First-principles data

* intermetallic WPt$_{3}$Ni(0 1 0) slab (C2/c, No. 15), 13.7-Å-thick slab: WC (remark: doubtful: it includes the strain energy of another functional's geometry) surface formation energy 2.76 J m⁻²
* intermetallic V$_{4}$WRu(1 0 0) slab (Cmmm, No. 65), 4.2-Å-thick slab: GGA-PBEsol surface formation energy 3.12 J m⁻²
* ScCl3 (R-3): rev-vdW-DF2 atomic volume 25.6 Å³ per atom; vs observed: volume = 26.11 Å³/atom (293 K, diffraction)
* AmF$_{2}$O$_{2}$Rb (R$\bar{3}$m, No. 166): HSE largest atomic spin magnetic moment 3.515 μ_B
* ordered In$_{0.5}$Al$_{0.5}$Sb (Pm, No. 6), neutral Al vacancy defect (VAl) (site 1 of 3), periodic cell with 48 atoms: r²SCAN avg. 1NN radial relaxation around the defect (+ outward, − inward) -0.271 angstrom, maximum host-atom displacement Δr$_{max}$ 0.613 angstrom
* K$_{2}$PbO$_{3}$ (potassium plumbate) (Cmc2$_{1}$, No. 36), substitutional P impurity at the O site (PO) (next to 2 Pb), 1 in every 18 substituted: r²SCAN substitution energy E$_{sub}$ 4.12 eV
* HgZn2SSe2 (Cm), (010) surface, 8.0 Å film: SCAN+rVV10 electron affinity (EA) 4.24 eV
* Br$_{2}$CdI$_{2}$Pb (C2/m, No. 12), two-dimensional crystal, number of layers: 2: r²SCAN+D3(BJ) (remark: doubtful) orientationally averaged effective hole mass (harmonic average) 0.752 m0
* Hf$_{6}$N$_{2}$O (P$\bar{3}$1m, No. 162), substitutional P impurity at the N site (PN), 1 in every 6 substituted: optB88-vdW density of electronic states g(E) within roughly 0.4 eV on either side of the Fermi level 0.644 states/eV per atom
* Mg2CuF8 (C2/m): HSE calculated electronic band gap 1.45 eV
* intermetallic AuCu(1 0 0) slab (I4$_{1}$/amd, No. 141), 11.3-Å-thick slab: vdW-DF3-opt2 (remark: doubtful) density of electronic states g(E) within roughly 0.2 eV on either side of the Fermi level 0.339 states/eV per atom
* Cl$_{2}$I$_{2}$In$_{2}$RbTl (P2/m, No. 10): PBEsol0+SOC (remark: doubtful: the cell and its end members may not have kept one structure) ΔH$_{mix}$ relative to RbTlIn$_{2}$I$_{4}$ (P2/m) and RbTlIn$_{2}$Cl$_{4}$ (P2/m) 59.29 meV per atom
* HfGeO$_{4}$ (hafnium germanate) (I4$_{1}$/a, No. 88), (1 0 1) surface plane, 8.8-Å-thick slab: r²SCAN electron affinity (EA) 2.44 eV
* In$_{2}$GaAl$_{3}$N$_{6}$ (indium gallium aluminum nitride) (Pm, No. 6): revPBE0 calculated maximum gap around the Fermi energy 3.276 eV, calculated electronic gap between occupied and empty levels 3.276 eV
* GeS$_{2}$ (germanium(IV) sulfide) (P4$_{2}$/nmc, No. 137), substitutional Fe impurity at the Ge site (FeGe), 1 in every 8 substituted: HSE06+D3(BJ) (remark: doubtful: the moment doesn't fit the electron count, so bands are partly filled on this k-mesh) calculated maximum gap around the Fermi energy 1.239 eV, calculated electronic gap between occupied and empty levels 0.000 eV, net spin magnetic moment per cell 4.5 μ_B, largest atomic spin magnetic moment 3.735 μ_B; vs observed: undoped GeS2 (amorphous): optical gap = 3.07 eV (298 K, Tauc gap)
* Al2MnWO8 (Cmmm), neutral Al-on-W antisite, 48-atom cell: GGA-PBEsol net spin magnetic moment per cell 9.074 μ_B, largest atomic spin magnetic moment 2.325 μ_B
* Ge$_{2}$Ni$_{3}$SiTi$_{3}$ (P$\bar{6}$2m, No. 189): PET-OMat-S (machine-learned potential) elastic stiffness constant C$_{44}$ 107.5 GPa, Poisson's ratio (Voigt–Reuss–Hill average) 0.290, polycrystalline longitudinal sound velocity 6.262 km s⁻¹, shear sound speed (polycrystalline) 3.405 km s⁻¹, Debye temperature from elastic constants 473.0 K
* Ag5Ga4 (I4/mmm): GGA-PBEsol (remark: without LO-TO splitting) highest optical phonon frequency at Γ 165 1/cm
* Zr$_{2}$Ti$_{3}$NbN$_{6}$ (zirconium titanium niobium nitride) (Pm, No. 6), neutral Zr vacancy defect (VZr) (site 2 of 2), periodic cell with 24 atoms: OFR2 density of electronic states g(E) within roughly 0.4 eV on either side of the Fermi level 0.365 states/eV per atom
* Ti3Pd7 (C2/m): MEAM (force field) (remark: without LO-TO splitting) highest optical phonon frequency at Γ 262 1/cm
* SrO2 (Cmcm), (100) surface, 12.9 Å film: HSE ionization potential (IP) 5.05 eV
* intermetallic Ti$_{4}$RuFe$_{3}$(1 1 0) slab (P4/mmm, No. 123), 10.4-Å-thick slab: HSE density of electronic states g(E) within roughly 0.2 eV on either side of the Fermi level 0.438 states/eV per atom
* Ba$_{2}$UCoS$_{6}$ (barium uranium cobalt sulfide) (Fm$\bar{3}$m, No. 225), neutral Co vacancy defect (VCo), 40 atoms per supercell, pure elements as reference: GGA-PBEsol defect formation energy 1.08 eV
* CdS$_{2}$SeZn$_{2}$ (P6$_{3}$mc, No. 186), neutral S vacancy defect (VS) (next to 4 Zn), 48 atoms per supercell, pure elements as reference: BLYP (remark: doubtful: it includes the strain energy of another functional's geometry) defect formation energy 3.19 eV